Calculated properties

HfTa₂SnSe₈ in #10 by r²SCAN+rVV10 => ΔHf -0.9 eV/atom
Pt2Al in Pnma by DFT-LDA (remark: doubtful: it includes the strain energy of another functional's geometry) => ΔHf -0.9 eV/atom [experiment: Pt2Al (Pmma): formation enthalpy -264 kJ/mol (quoted from the de Boer 1988 and Pretorius 1991 compilations)]
Mg₂ZnHgSe₂Te₂ in #38 by HSE06 hybrid DFT => ΔHf -0.8 eV/atom
Li₂H₆PtO₆ in #147, two-dimensional structure, 1-layer by rev-vdW-DF2 => ΔHf -1.2 eV/atom